Computed values

Na6SnSb in P-3m1, no. 164 was studied in r2SCAN, where its V/N equals 30 Å3/atom. silicon disulfide in P21/c, no. 14 was studied in vdW-DF-cx, where its V/N equals 23 Å3/atom. As measured, SiS2 (I-42d) has a volume of 21.34 Å³/atom (diffraction).